[HSE06] Heusler MnPd2Sn: D(E) averaged from about 0.2 eV below to about 0.2 eV above EF = 0.301 states/eV per atom, spin polarization near the Fermi level = -7.38 %, largest single-site spin moment (m_max) = 4.372 Bohr magnetons; vs lab value: ordered moment 4.23 μB (for Mn, magnetic and neutron diffraction study)
[PET-OMat-S+D3(BJ) (machine-learned potential)] Cd2Hg3Se5 (space group I-4m2): ΔHf = -0.31 eV atom⁻¹
[r2SCAN] Rb2MgMnF6 (space group Fm-3m), spins ferromagnetic: atomic volume = 14.2 Å^3/atom
[LDA] MgPbZn4Te6 (space group P3m1): directional harmonic mean hole mass ⟨1/mh*⟩⁻¹ = 0.376 m_e
[r2SCAN] YGa3 (space group Pm-3m), -3% biaxial strain in the (001) plane (remark: doubtful): mean magnitude of the group velocity on the Fermi surface = 7.432 10⁵ m/s
[SCAN] rock-salt cadmium(II) telluride (space group Fm-3m), +0.75% biaxial strain in the (110) plane: D(E) averaged from about 0.2 eV below to about 0.2 eV above EF = 0.442 states/eV per atom, mean magnitude of the group velocity on the Fermi surface = 5.360 10⁵ m/s, strain energy Es = 0.452 meV/atom, mean in-plane normal stress in the tension-positive convention = 0.616 GPa
[PET-OMAD-S (machine-learned potential)] HfZrMo4O16 (space group Pm), +1.6% biaxial strain in the (001) plane: strain energy Es = 2.956 meV/atom, mean in-plane normal stress in the tension-positive convention = 1.566 GPa
[HISS] ZrFe4Al8 (space group I4/mmm), at 5 GPa (remark: doubtful): atomic volume = 14.2 Å^3/atom
[LDA] Sc2ZrCo3 (space group P4/mmm) (remark: doubtful): ΔHf = -0.40 eV atom⁻¹
[PBEsol] Co2Fe4Ni3 (space group C2/m): ρ_calc = 8.895 g/cm^3, mean nearest-neighbour distance = 2.440 Å, a-axis lattice constant = 12.95 Å, cell length b = 2.440 Å, cell parameter along the c axis = 6.803 Å, conventional unit cell angle β = 116.0 degrees
[PBEsol] SnSi8C (space group R3m): bulk modulus K = 88 GPa
[HSE06@PBE] KAsHf2O6 (space group Amm2), at 6 GPa: calculated energy band gap = 5.14 eV
[r2SCAN] TiMo5 (space group Cmmm): bulk modulus K = 245 GPa
[PBEsol] Cr6SnSi (space group P-3): atomic volume = 12.2 Å^3/atom
[r2SCAN] Rh3Ag2In (space group P4/mmm): D(E) averaged from about 0.2 eV below to about 0.2 eV above EF = 0.762 states/eV per atom, spin polarization near the Fermi level = -52.40 %, VRH shear modulus G = 47.83 GPa, Young's modulus (Voigt–Reuss–Hill average) = 130.5 GPa, C11 = 181.2 GPa, C12 = 155.2 GPa
[GW (G₀W₀@r2SCAN)] chalcopyrite zinc silicon diphosphide (space group I-42d), -0.8% biaxial strain in the (110) plane: calculated energy band gap = 1.97 eV; vs lab value: unstrained ZnSiP2 (chalcopyrite, I-42d): band gap 2.1 eV